RS-DDH predicts that AgGaSnS4 [I-4] has a calculated minimum direct energy gap of 2.738 eV.

HSE06 predicts that alpha-PbO2-type GeO2 [Pbcn] (+0.75% biaxial strain in the (001) plane) has a calculated minimum direct energy gap of 3.910 eV. Experimentally, unstrained GeO2 (rutile, P42/mnm) has an optical gap of 5.35 eV (direct-allowed transition).

HSE06+D3(BJ) gives CdI2-type hafnium(IV) selenide (+2% axial strain in the [0001] direction) a calculated minimum direct energy gap of 2.242 eV. When unstrained HfSe2 (1T, P-3m1) is measured, the smallest direct gap is 2.02 eV (reflectivity).

HSE06 gives ordered Mg0.5Hg0.5SiP2 [I-4] a calculated minimum direct energy gap of 2.243 eV.

HSE06 predicts that BeZnGe2As4 [I-4] has a calculated minimum direct energy gap of 1.569 eV.

HISS predicts that orthorhombic calcium metagermanate perovskite (biaxially strained by -2.25% in the (100) plane, cell otherwise fixed) has a calculated minimum direct energy gap of 5.633 eV.

HISS predicts that AgInI4 [I-4] (at 3 GPa) has a calculated minimum direct energy gap of 2.889 eV.

PBEsol gives ordered Si0.5Ge0.5 [Pmma] (at 1 GPa) a calculated minimum direct energy gap of 0.465 eV.

HSE06 predicts that RbMgBi [P4/nmm] has a calculated minimum direct energy gap of 0.923 eV and a hole conductivity effective mass (directional harmonic mean) of 0.436 m_e.

HSE06 predicts that epsilon-bismuth trioxide [Pccn] (-1.5% (100) biaxial strain) has a calculated minimum direct energy gap of 3.095 eV, a strain energy of 2.313 meV per atom and an average in-plane stress (tensile positive) of -1.323 GPa. As measured, unstrained Bi2O3 (β, tetragonal, P-421c) has a band gap of 2.58 eV.

HSE06 predicts that Ca2ScTaO6 [R-3] has a calculated minimum direct energy gap of 5.354 eV.

CAM-B3LYP predicts that Hf2PtNiGe2 [R3m] (cell parameters taken from Ti2PtNiGe2) has a calculated minimum direct energy gap of 4.374 eV.